First-principles data

With GGA-PBEsol, we obtain for C2 Ti1 W1 (R-3m) a N(E) within ~0.2 eV of EF of 0.315 states/eV per atom and a mean carrier speed at the Fermi energy of 5.973 10⁵ m/s.

With SevenNet-l3i5 (machine-learned potential), we obtain for TiWCoAl5 (P4/mmm) (remark: without LO-TO splitting) a highest-frequency Γ mode without LO–TO splitting of 383 cm^-1.

Calculations on C2 N2 Ti5 Zr1 (C2) with r²SCAN yield an average Zr-site bond length (4 nearest neighbors) of 2.238 Å.

With rigid-ion Morse (force field), we obtain for hexagonal BaTiO3 (P63/mmc) (+2% uniaxial strain along [1-100], other dimensions held) a lowest zone-centre optic mode frequency (negative when imaginary) of 64.87 cm^-1.

Calculations on Al1 Mo2 (I4/mmm) with GGA-PBEsol yield a formation energy per atom of -0.15 eV atom⁻¹.

With PBE+D3(BJ), we obtain for Ge1 Se6 Sn2 (C2/m) (under biaxial strain of +2.4% in the (001) plane, other dimensions fixed) an average nearest-neighbor distance of 2.660 Å, a shortest Ge–X distance (X in the first shell) of 2.585 Å and a distance from Ge to its farthest first-shell neighbor of 2.654 Å.

With DFT-LDA, we obtain for HfCo6Ge6 (P6/mmm) (remark: doubtful: it includes the strain energy of another functional's geometry) a formation energy per atom of -0.39 eV atom⁻¹.

In the lab, CaFeO2 (P4/mmm) shows a = 3.891, c = 3.354 Å (diffraction). With GGA-PBE, we obtain for CaFeO2 (P4/mmm) a crystal density of 4.457 g cm⁻³, an average nearest-neighbor distance of 2.071 Å, a cell parameter a of 3.849 Å, a lattice constant c of 3.216 Å and an average Fe-site bond length (4 nearest neighbors) of 1.925 Å.

When unstrained Na1 Nb1 S2 (P63/mmc) is measured, a = 3.366, c = 14.52 Å (diffraction). Calculations on Na1 Nb1 S2 (P63/mmc) (-1.5% equibiaxial strain in (10-10)) with GGA-PBE yield a lattice constant c of 14.05 Å, a crystal density of 4.232 g cm⁻³, an average nearest-neighbor distance of 2.568 Å, a shortest S–X distance (X in the first shell) of 2.498 Å, a distance from S to its farthest first-shell neighbor of 2.515 Å and a (10-10) out-of-plane strain of 0.834 %.

Calculations on TiO2(B) (C2/m) (-1.6% biaxial strain in the (001) plane) with PET-OMat-S (machine-learned potential) yield a strain energy of 6.671 meV per atom and an average of the two in-plane principal stresses (tension taken as positive) of -5.436 GPa.

Calculations on Ba2 Nb1 O6 Sn1 (Fm-3m) (pressurized to 6 GPa) with GGA-PBEsol yield a N(E) within ~0.2 eV of EF of 0.778 states/eV per atom.

With GGA-PBEsol, we obtain for CuAu-ordered InGaSb2 (ε_[110] = +1%, uniaxial) a lowest zone-centre optic mode frequency (negative when imaginary) of 41.72 cm^-1.

With WC, we obtain for Ge1 Mg1 N2 (R3m) an elastic tensor component C33 of 289.6 GPa, an elastic tensor component C44 of 47.40 GPa, a Voigt-Reuss-Hill Poisson ratio ν_VRH of 0.288, a longitudinal wave velocity of the polycrystalline aggregate of 7.082 km s⁻¹, a S-wave velocity of the polycrystalline material of 3.865 km s⁻¹ and a ΘD (elastic) of 556.4 K.

With PBE+D3, we obtain for SbO2 (Fm-3m) a N(E) within ~0.2 eV of EF of 0.486 states/eV per atom and a mean carrier speed at the Fermi energy of 3.729 10⁵ m/s.

With GGA-PBE, we obtain for Al1 In1 O3 (R-3c) (under biaxial strain of +2% in the (0001) plane, other dimensions fixed) an average nearest-neighbor distance of 1.994 Å, a shortest Al–X distance (X in the first shell) of 1.963 Å and a distance from Al to its farthest first-shell neighbor of 1.963 Å.

Calculations on Bi1 La1 Lu2 O6 (P-3m1) with SevenNet-0 (machine-learned potential) yield a lowest zone-centre optic mode frequency (negative when imaginary) of -25.76 cm^-1.

Calculations on HgTi3 (Pm-3m) with DFT-LDA (remark: doubtful) yield a mean carrier speed at the Fermi energy of 2.379 10⁵ m/s.

With r²SCAN+D3(BJ), we obtain for Cs2 Cu1 F6 (Fm-3m) a calculated bandgap of 0.00 eV.

With GGA-PBE, we obtain for Bi1 Ge1 Pd2 (Cm) (pressurized to 5 GPa) a N(E) within ~0.2 eV of EF of 0.333 states/eV per atom.

Calculations on Hf1 O4 Sn1 (Cmmm) (ε_[001] = -1.2%, uniaxial) with PET-MAD-S 1.6+D3(BJ) (machine-learned potential) (remark: without LO-TO splitting) yield a highest-frequency Γ mode without LO–TO splitting of 789 cm^-1.

Calculations on Ca1 O2 Sr1 (P-6m2) with r²SCAN+D3(BJ) yield a reciprocal of the direction-averaged inverse hole effective mass of 0.873 m₀.

Calculations on In2 S6 Zn3 (P3m1) with PET-OMat-S (machine-learned potential) (remark: doubtful: it includes the strain energy of another functional's geometry) yield a formation energy per atom of -0.63 eV atom⁻¹.

With GGA-PBE, we obtain for Co2 Ta1 (Fd-3m) a N(E) within ~0.2 eV of EF of 1.390 states/eV per atom, a spin polarization near EF of -16.51 % and a largest local spin magnetic moment μ_spin of 0.306 Bohr magnetons.

With GGA-PBEsol, we obtain for Co2 Ni2 Si5 Ti3 (Pmm2) (remark: doubtful: it includes the strain energy of another functional's geometry) a formation energy per atom of -0.62 eV atom⁻¹.